Computed values

MACE-MPA-0+D3(BJ) (machine-learned potential) gives the titanium tin sulfide TiSn4S10 (space group P-3m1, No. 164) a lowest ω_opt(Γ) (< 0 if imaginary) of 18.20 cm^-1.
PBE+U gives the sodium nickel titanium oxide NaNiTi2O6 (space group C222, No. 21) a highest spin moment of any atom of 2.130 μ_B.
SevenNet-0+D3(BJ) (machine-learned potential) predicts that LuNbO4 (lutetium orthoniobate) (space group P-4m2, No. 115) has a formation energy per atom of -3.05 eV/atom.
DFT-PBEsol gives the hafnium tungsten titanium oxide HfWTi2O8 (space group P-4m2, No. 115) ((110) biaxial strain, ε_∥ = +3%, ε_⊥ = 0) (remark: doubtful) a D(E) averaged from about 0.4 eV below to about 0.4 eV above E_F of 0.457 states/eV per atom and a spin polarization near the Fermi level of 53.77 %.
DFT-PBEsol predicts that intermetallic Sc2GaBi3 (space group P-6m2, No. 187) (remark: doubtful: it includes the strain energy of another functional's geometry) has a formation energy per atom of -0.30 eV/atom.
DFT-PBEsol gives the copper cadmium phosphide Cu3Cd3P4 (space group P-43m, No. 215) an average volume per atom of 18.3 A^3/atom.
rev-vdW-DF2 predicts that Ge2Ga2Te5 (space group R3m, No. 160) ((0001) in-plane biaxial strain of +0.75%) has an average volume per atom of 27.5 A^3/atom.
PBE0 predicts that ordered Ga0.5Al0.5As (space group P3m1, No. 156) has a calculated energy gap of 1.97 eV.
DFT-PBE gives NaBiS2 (space group R-3m) (-1.5% biaxial strain in the (0001) plane) a lowest ω_opt(Γ) (< 0 if imaginary) of 88.48 cm^-1.
GLLB-SC predicts that ordered CdS0.25Se0.25Te0.5 (space group P-42m, No. 111) has an electron effective mass of 0.10 m_0.
DFT-PBEsol predicts that Ti2CN (space group R-3m, No. 166) ((0001) biaxial strain, ε_∥ = +2.25%, ε_⊥ = 0) has a D(E) averaged from about 0.2 eV below to about 0.2 eV above E_F of 0.322 states/eV per atom and a mean Fermi speed of 6.058 10⁵ m/s.
DFT-PBEsol predicts that the molybdenum carbide MoC2 (space group P6222, No. 180) (remark: without LO-TO splitting) has a highest phonon wavenumber at q = 0 (without LO–TO splitting) of 703 cm^-1.
hybrid DFT (HSE06) gives Cd2SeTe (space group P3m1) (-1% uniaxial strain along [1-100]) a calculated energy gap of 0.76 eV.
vdW-DF-cx gives ordered Sn0.5Ge0.5O (space group Cmc21, No. 36) an average volume per atom of 16.0 A^3/atom.
DFT (LDA) predicts that the yttrium scandium aluminum nitride Y2Sc2Al3N7 (space group R-3m, No. 166) (remark: doubtful: it includes the strain energy of another functional's geometry) has a formation energy per atom of -1.82 eV/atom.
DFT-PBE gives the nickel indium antimonide Ni2InSb (space group Immm, No. 71) (P = 6 GPa) a lowest ω_opt(Γ) (< 0 if imaginary) of 89.18 cm^-1.
DFT-PBE predicts that Ta2Si3C2Ge3 (space group R3m) has a D(E) averaged from about 0.2 eV below to about 0.2 eV above E_F of 0.524 states/eV per atom.
DFT-PBEsol predicts that HfO2 (hafnium(IV) oxide) (space group P42/nmc, No. 137) (-2% strain applied along the [001] axis) has an average volume per atom of 10.7 A^3/atom. Experimentally, unstrained HfO2 (P21/c) has a volume of 11.53 Å³/atom (diffraction).
DFT-PBE gives ordered CsSn0.5Ge0.5Br3 (space group P4/m, No. 83) ((100) in-plane biaxial strain of +2.4%) a calculated direct gap E_g,dir of 0.359 eV. In experiments on unstrained CsSn0.5Ge0.5Br3 (alloy, Pm-3m), the band gap is 1.9 eV (diffuse reflectance).
PBE+D3 predicts that ordered Al0.75In0.25As (space group P-43m, No. 215) (+1% strain along [110], no Poisson relaxation) has a strain energy of 0.836 meV per atom and a uniaxial stress σ (positive in tension) of 1.179 GPa.
DFT-PBEsol gives ordered Hf0.5Zr0.5GeO4 (space group I-4, No. 82) ((001) biaxial strain, ε_∥ = +1.5%, ε_⊥ = 0) a calculated energy gap of 3.86 eV.
DFT-PBEsol gives a sheet of SnSO4 (+1% biaxial strain in its plane) an average nearest-neighbor distance of 1.603 Å, a thickness excluding van der Waals radii of 4.768 Å, a minimum first-shell distance around Sn of 2.179 Å and a maximum first-shell bond length around tin of 2.186 Å.
SevenNet-0 (machine-learned potential) gives KLaCd2O4 (space group P4/mmm) a single-crystal elastic constant C44 of 10.54 GPa.
PW91 gives intermetallic Li2HgSn (space group F-43m, No. 216) (remark: doubtful) a D(E) averaged from about 0.2 eV below to about 0.2 eV above E_F of 0.125 states/eV per atom.
DFT-PBEsol gives Al2O3 (aluminum(III) oxide) (space group R3m, No. 160) ((0001) in-plane biaxial strain of +1.5%) a strain energy of 6.734 meV per atom and a mean in-plane stress σ_∥ (positive = tensile) of 7.647 GPa.
revTPSS gives NbTi3O8 (space group C2/m) a net magnetic moment μ of 0.06 μB/atom.
rSCAN predicts that intermetallic MoRu (space group P-3m1, No. 164) has a D(E) averaged from about 0.2 eV below to about 0.2 eV above E_F of 0.857 states/eV per atom and a mean Fermi speed of 4.549 10⁵ m/s.
DFT-PBE predicts that NaSbOSe (space group R3m, No. 160) has a calculated direct gap E_g,dir of 1.805 eV.
MACE-MPA-0+D3(BJ) (machine-learned potential) gives the magnesium zinc oxide MgZn2O3 (space group P3m1, No. 156) a formation energy per atom of -2.00 eV/atom.
mBJ gives the lutetium bismuth aluminum oxide LuBiAl2O6 (space group R3, No. 146) ((0001) in-plane biaxial strain of +2.4%) an electron effective mass of 0.50 m_0.
revTPSS gives the strontium tin hafnium oxide SrSnHf2O6 (space group Pmm2, No. 25) (remark: doubtful: it includes the strain energy of another functional's geometry) a formation energy per atom of -2.97 eV/atom.
DFT-PBE gives ordered Hf0.5Ti0.5N (space group Pmmn, No. 59) (P = 4.5 GPa) a maximum first-shell bond length around hafnium of 2.228 Å and a volume change of -1.655 %.